InAlO3 (R32, no. 155), -2.25% biaxial strain in the (11-20) plane, other dimensions held by HSE06@PBE => calculated minimum vertical band gap 4.567 eV
SnSi4CGe4 (Cm, no. 8) by DFT (PBEsol) => ΔEf 0.19 eV atom⁻¹
Al5C3N (P63mc, no. 186) by DFT (PBEsol) => volume per atom 11.3 Å³/atom [experiment: volume = 11.22 Å³/atom (diffraction)]
ZrCrN2 (P4/mmm, no. 123), +1.5% biaxial strain in the (001) plane by DFT (PBEsol) => unit cell dimension a 3.153 Å, unit-cell parameter c 4.327 Å, crystallographic density Dx 6.610 g cm⁻³, mean nearest-neighbour (NN) spacing 2.164 Å, distance from nitrogen to the closest atom in its first coordination shell 2.164 Å, longest center-to-vertex distance in the N coordination polyhedron 2.229 Å
zirconium orthogermanate (Pmn21, no. 31), -1.5% biaxial strain in the (100) plane by AM05 => directionally averaged hole effective mass (harmonic mean) 1.741 m_e
CdPb3O4, free-standing 2D crystal by DFT-LDA (remark: doubtful) => E_vac − E_CBM 2.86 eV
MgZr2N3Br (P4/mmm, no. 123), on the lattice of MgZr2N3I by DFT (PBEsol) => calculated energy band gap 0.00 eV
Mg2Zn2SeTe3 (Pm), +3% biaxial strain in the (001) plane by DFT (PBEsol) => me* 0.10 m_e
GeSi3O8 (Cmmm, no. 65), +3.38% shear strain between [010] and [001] by DFT (PBEsol) => calculated minimum vertical band gap 3.850 eV
sodium ferrite (C2/m, no. 12) by LAK => maximum site-projected spin moment 4.126 μ_B [experiment: NaFeO2 (β, Pna21): ordered moment = 4.2 μB (for Fe, 290 K)]
rock-salt cobalt monohydride by DFT (PBE) => ΔEf 0.08 eV atom⁻¹
CaMg9Co2 (P6/mmm, no. 191), -0.8% uniaxial strain along [1-100] by DFT (PBEsol) => volume per atom 22.0 Å³/atom
orthorhombic lutetium chromite, at 3 GPa by DFT (PBEsol) (remark: not the ground state) => maximum site-projected spin moment 2.296 μ_B [experiment: LuCrO3 (orthorhombic perovskite (GdFeO3 type), Pnma) at ambient pressure: ordered moment = 2.76 μB (for Cr, 1.5 K, neutron powder diffraction)]
CaAl2ZrO6 (Imm2, no. 44) by DFT (PBEsol) => directionally averaged hole effective mass (harmonic mean) 1.162 m_e
Ta3Nb2C5 (R-3m, no. 166), -1% biaxial strain in the (0001) plane by DFT (PBEsol) => unit cell dimension a 3.112 Å, unit-cell parameter c 38.77 Å, crystallographic density Dx 12.08 g cm⁻³, mean nearest-neighbour (NN) spacing 2.210 Å, distance from niobium to the closest atom in its first coordination shell 2.211 Å, longest center-to-vertex distance in the Nb coordination polyhedron 2.223 Å
cuprite (red copper oxide), +2.4% biaxial strain in the (001) plane by CHGNet 0.3.0 (machine-learned potential) => elastic strain energy 0.932 meV atom⁻¹, mean in-plane stress σ∥ (positive = tensile) 0.443 GPa
CdHgSSe (P3m1, no. 156) by MACE-MPA-0 (machine-learned potential) => wavenumber of the lowest-lying optical phonon at the Brillouin zone centre (negative if imaginary) 30.78 cm-1
gallium sesquiselenide (R-3c, no. 167) by DFT (PBEsol) => crystallographic density Dx 5.870 g cm⁻³, mean nearest-neighbour (NN) spacing 2.527 Å, unit cell dimension a 6.486 Å, unit-cell parameter c 17.54 Å, Se-site bond length averaged over the 4 nearest neighbours 2.599 Å
WCoSi4 (P4/mmm) by DFT (PBEsol) => ΔEf -0.29 eV atom⁻¹
Sc2InN3 (P-3m1, no. 164), -2% uniaxial strain along [0001] by HSE06 hybrid DFT => calculated energy band gap 2.22 eV
Hf4ZrNbN6 (P3m1), +3% biaxial strain in the (0001) plane, other dimensions held by PET-OMat-S (machine-learned potential) => elastic strain energy 35.43 meV atom⁻¹, mean in-plane stress σ∥ (positive = tensile) 15.33 GPa
TiHfSe4 (P-3m1, no. 164) by vdW-DF-C09 => calculated energy band gap 0.00 eV
Y3Fe4Sn4 (Immm, no. 71) by DFT (PBE) => maximum site-projected spin moment 2.380 μ_B
FeNi2 (Fmmm, no. 69) by EAM (force field) => volume per atom 10.5 Å³/atom
Mg3CdZn2O6 (Pm, no. 6) by mBJ => me* 0.40 m_e
tetrairon mononitride (Pm-3m, no. 221), no spin by DFT (PBEsol) => unit cell dimension a 3.627 Å, crystallographic density Dx 8.261 g cm⁻³, mean nearest-neighbour (NN) spacing 1.964 Å [experiment: Fe4N (roaldite, γ', Pm-3m): density = 7.21 g/cm³; Fe4N (γ, Pm-3m): a = 3.799 Å (powder, in multiphase product, ammonia at 450 C, X-ray diffraction)]
WMoSe4, sheet, +0.75% uniaxial strain in its plane, at right angles to a shortest lattice vector by HSEsol => E_vac − E_CBM 3.76 eV
chalcopyrite-type zinc germanium diphosphide, +1.5% uniaxial strain along [001] by DFT (PBEsol) => mean transverse normal strain -0.463 %
SrAg4AsSb (R3m, no. 160), -2.4% uniaxial strain along [0001] by DFT (PBEsol) => mean transverse normal strain 0.479 %
Mg6S3SeTe2 (Pmm2, no. 25) by DFT-LDA => volume per atom 26.2 Å³/atom
MgZn3S2Se2 (P3m1) by DFT (PBEsol) => unit cell dimension a 3.937 Å, unit-cell parameter c 12.88 Å, crystallographic density Dx 4.252 g cm⁻³, mean nearest-neighbour (NN) spacing 2.385 Å
Cd3HgSTe3 (Pmm2) by PET-OMat-S (machine-learned potential) => wavenumber of the lowest-lying optical phonon at the Brillouin zone centre (negative if imaginary) 20.51 cm-1